Compound; Symmetry; System; Theory; Remark; Result; experimental value
W2As3; C2/m; -; r²SCAN; -; formation energy from the elements -0.10 eV/atom; -
TiP2; C2/m; -; r²SCAN; -; net magnetization 0.00 Bohr magnetons per atom; -
Ag2Au4Ga3Al3O12; C2/m; NM calculation; HSE06; -; V/N 11.6 Å³/atom; -
Ba2InAs2F(1 0 1); P4_2/mcm; -; r2SCAN+rVV10; -; surface energy σ 0.70 J m-2; -
Mg3N6Te2(1 3 1); C2/m; -; r2SCAN+rVV10; -; surface energy σ 1.23 J m-2; -
Nb6I13F(0 1 0); C222_1; -; r2SCAN+rVV10; -; ionisation energy 5.27 eV; -
Ag2InGaTe2Se2; C2; -; r2SCAN+rVV10; -; "crystal density 5.86 g/cm3; decomposition energy ΔEd (compound minus competing phases) 24 meV atom⁻¹; crystal binding energy relative to isolated atoms 3.20 eV/atom"; -
Nb11VB23H; Cm; -; r²SCAN; -; formation energy from the elements -0.72 eV/atom; -
MgTa2O6; Pbcn; -; r²SCAN; -; formation energy from the elements -3.14 eV/atom; -
Zn8SnS8Cl4; P-42m; -; r2SCAN+rVV10; -; K0 36 GPa; -
Ga5Al3TiO14; P1; pair: Al Ga; a learned potential, in random cells that it relaxed and DFT didn't; -; MLIP ordering energy (MLIP-relaxed cells, no DFT relaxation) 0.0 meV atom⁻¹; -
AgNi4O8(1 0 0); I4/m; -; r²SCAN; -; work function Φ 6.19 eV; -
CaMn(BO3)2; R-3; -; HSE06; -; "computed minimum direct band gap 4.00 eV; crystal density 3.53 g/cm3; decomposition energy ΔEd (compound minus competing phases) 25 meV atom⁻¹"; -
IrTe; P6_3/mmc; -; r²SCAN; -; V/N 20.3 Å³/atom; volume 18.09 Å³/atom (diffraction)
Chevrel-phase NdMo6S8(10-11); -; -; r²SCAN; -; r²SCAN adsorption energy E_ads of molecularly adsorbed H2 -0.31 eV; -
Ni2GaAlSi(01-11); P3m1; -; the study of adsorption in HSE06+D4 (starting from r2SCAN's structures); -; H adsorption energy (HSE06+D4) -0.39 eV; -
HfTa2B2C2; P-6m2; -; r²SCAN; -; "crystal density 13.13 g/cm3; decomposition energy ΔEd (compound minus competing phases) 32 meV atom⁻¹; crystal binding energy relative to isolated atoms 7.95 eV/atom; electronic density of states at the Fermi level N(EF) 0.33 per eV per atom"; -
BaAgAsS3; P2_1/c; -; HSE06; -; computed minimum direct band gap 2.85 eV; -
Ti6N7; P-3m1; -; r²SCAN; -; K0 287 GPa; -
GeSi4H2Br; C2/m; -; r2SCAN+rVV10; -; K0 25 GPa; -
Sc3Zr2PbB8Bi; P3m1; -; r²SCAN; -; computed energy gap 0.00 eV; -
Sn6As4OS; Cm; -; r²SCAN; -; formation energy from the elements -0.23 eV/atom; -
Cs2CaSiO4; Pca2_1; -; HSE06; -; computed minimum direct band gap 5.44 eV; -
Ag3NSeO3; R3c; -; HSE06; -; formation energy from the elements -0.03 eV/atom; -
famatinite Cu3SbS4(1 1 2); I-42m; -; r²SCAN; -; surface energy σ 0.33 J m-2; -
Ba12Br5F19; P-62m; -; r²SCAN; -; "EST(h⁺) 0.96 eV; self-trapped hole (STH) level above Ev 2.98 eV"; -
Cs3NdO3; C2/m; -; r2SCAN+rVV10; 4f levels left out; computed energy gap 2.33 eV; -
TiCl2(0001); P6_3/mmc; -; r2SCAN+D4; -; surface energy σ 0.10 J m-2; -
Ga3AlP4(3 3 1); P-43m; -; r²SCAN; may be polar; surface energy σ 1.20 J m-2; -
Zn(OH)2; P-3m1; -; r2SCAN+rVV10; -; "shear modulus G 38 GPa; Young modulus 96 GPa"; -
Li2MgSiTe4; I-4; -; the study of doping limits (r2SCAN, against HSE06's band edges); -; "EF − EV at the p-type doping limit 0.75 eV; upper limit of the Fermi level under n-type doping, measured down from the CBM 1.11 eV; min(n-type doping limit below CBM, p-type doping limit above VBM) 0.75 eV"; -
Pt14CuGe; P-1; NM calculation; r²SCAN; -; formation energy from the elements -0.09 eV/atom; -